Nd2(C4H4O4)2(C2O4)·2H2O (P-1): theory against experiment

Volume
- calculated, r²SCAN+rVV10: 9.71 Å³/atom
- experiment: 10.14 Å³/atom (291 K, diffraction)